Calculated properties

hexagonal Ga2 S1 Te1 [P63mc, No. 186], (0001) biaxial strain, ε = +0.8% | PBEsol+D3(BJ) | volume 25.0 Å³ per atom
monoclinic Au5 Nb1 [P2/m, No. 10] | GGA-PBEsol | volume 17.1 Å³ per atom
cubic Ba1 O4 Sr3 [Pm-3m, No. 221], (001) biaxial strain, ε = +1% | SevenNet-0 (machine-learned potential) | volume 19.1 Å³ per atom
orthorhombic Cd1 Te3 Zn2 [Cmc21, No. 36] | Stillinger-Weber (force field) | volume 30.1 Å³ per atom
tetragonal Ca1 S5 Sr4 [I4/mmm, No. 139] | AM05 | volume 26.1 Å³ per atom
orthorhombic Be1 Cd1 Se2 [Pmc21, No. 26] | OFR2 | volume 22.1 Å³ per atom
tetragonal As1 B2 N1 [P-4m2, No. 115], pressurized to 4 GPa | GFN1-xTB (tight binding) | volume 9.4 Å³ per atom
rock-salt MgO, uniaxially strained by +1.5% along [111] | DFT-LDA | volume 9.3 Å³ per atom [experimental value: unstrained MgO (Fm-3m): volume = 9.35 Å³/atom (300 K, diffraction)]